DFT results

HISS+SOC run on Sc6TeSe [No. 38], +3% biaxial strain in the (001) plane finished: computed band gap = 0.0 eV
r2SCAN run on HfNb4C5 [R-3m] finished: computed band gap = 0.0 eV
HISS run on In3PAs2 [Pm], Pm order with 44% unlike pairs (remark: doubtful: the k-mesh, or the interpolation on it, may be too coarse) finished: computed band gap = 1.0 eV [experiment: In3PAs2 (alloy, F-43m): band gap 0.7 eV (0 K, transmission edge and photoluminescence)]
MN12-SX run on C6H6 [Pbca], +2.25% biaxial strain in the (010) plane, other dimensions held finished: computed band gap = 5.3 eV [experiment: unstrained C6H6 (Pbca): band gap 8.0 eV (upper end of the quoted range of measured gaps)]
AM05 run on InAl4P4As [R3m], on the lattice of GaAl4P4As finished: computed band gap = 1.1 eV
mBEEF run on La2Pt2CuAuZn4 [P-4m2], +2.25% uniaxial strain along [110] finished: computed band gap = 0.0 eV
PBEsol run on ZrTaMo4 [Cmmm], +3.6% shear strain between [010] and [001] finished: computed band gap = 0.0 eV
rev-vdW-DF2 run on BF2 [P42/mnm] finished: computed band gap = 0.0 eV
r2SCAN run on In2NSb [No. 160], +4.5% shear strain between [0001] and [11-20] finished: computed band gap = 0.0 eV
r2SCAN+D3(BJ) run on Pb4H6Cl10Si4 [No. 2], -2.4% uniaxial strain along [100] finished: computed band gap = 2.4 eV
HSE06+D3(BJ) run on PdNb2S6 [No. 12], -1% uniaxial strain along [010] finished: computed band gap = 0.0 eV
HSE06 run on Rh3CuAl4 [No. 123] finished: computed band gap = 0.0 eV
HSE06 run on NbMn2S6 [No. 12] finished: computed band gap = 0.0 eV
HSE06 run on GaBPAs [No. 160] finished: computed band gap = 1.4 eV
HSEsol run on HfTiMo2N2 [No. 6], +6.75% shear strain between [001] and [010] finished: computed band gap = 0.0 eV
HSE06 run on BaSr3O3 [No. 44] finished: computed band gap = 0.7 eV